Crystal & Symmetry & Case & Functional & Volume [Å³/atom] & lab value \\
\hline
FeSi2 & P4/mmm & -0.8% biaxial strain in the (001) plane & MS2 & 12.1 & unstrained FeSi2 (P4/mmm): volume 12.47 Å³/atom (diffraction) \\
tetragonal Li4Cu intermetallic & I4/mmm & - & AM05 & 16.3 & - \\